Calculated properties

RuCu₃Ti₅ (No. 119)
functional: PET-OMat-S (machine-learned potential)
lowest optical phonon at the zone centre (negative if imaginary): -74.27 cm⁻¹

SnPbGe4Si10 (Amm2), +0.75% biaxial strain in the (010) plane
functional: r2SCANh
theoretical band gap: 0.98 eV

CaAuSb (P63mc), +2.4% biaxial strain in the (10-10) plane
functional: r2SCAN-L
volume: 25.9 Å³/atom
experiment: unstrained CaAuSb (P63/mmc): volume 23.85 Å³/atom (diffraction)

Ag3NO3Se (R3c)
functional: vdW-DF3-opt1
mean electron effective mass: 0.50 m_e

Pd₂NiSn (No. 129)
functional: PET-OMat-S (machine-learned potential)
remark: without LO-TO splitting
highest zone-center phonon frequency: 215 cm-1

Cu₂SiSe₃ (No. 9)
functional: LDA+U
hole mass (harmonic mean over directions): 0.212 m_e

Sr₂ScO₃F (No. 129)
functional: WC
formation energy: -3.53 eV/atom

ytterbium(II) bromide (YbBr₂) (No. 164)
functional: TM
remark: 4f levels left out
hole mass (harmonic mean over directions): 1.174 m_e

ZrScFe₇ (No. 8)
functional: PBEsol
density of states within about 0.2 eV of the Fermi level: 0.831 states/eV per atom
spin polarisation near the Fermi level: -6.00 %
largest spin moment on one atom: 2.182 μB

Cd₄Sn₂STe₅ (No. 156), at the lattice parameters of Pb₄Sn₂STe₅
functional: HSE06
density of states within about 0.4 eV of the Fermi level: 0.109 states/eV per atom

MnNi₇ (No. 225), under 16 GPa
functional: HSEsol
volume: 10.1 Å³/atom

BiSb5Te9 (P3m1)
functional: PET-OMAD-S+D3(BJ) (machine-learned potential)
remark: without LO-TO splitting
highest zone-center phonon frequency: 171 cm-1

NiAg₄Al₅ (No. 156)
functional: PBEsol
density of states within about 0.2 eV of the Fermi level: 0.369 states/eV per atom

TiMn4Mo (F-43m)
functional: PBEsol
shear modulus (Hill average): 86.59 GPa
Young's modulus (Hill average): 234.7 GPa
elastic constant C11: 346.3 GPa
elastic constant C12: 231.7 GPa
elastic constant C44: 114.2 GPa
Poisson's ratio (Hill average): 0.355

CsLiTeBr₄Cl₂ (No. 5)
functional: PBEsol
mean electron effective mass: 1.47 m_e

PtAl₄Pb (No. 123)
functional: HSE06
formation energy: -0.37 eV/atom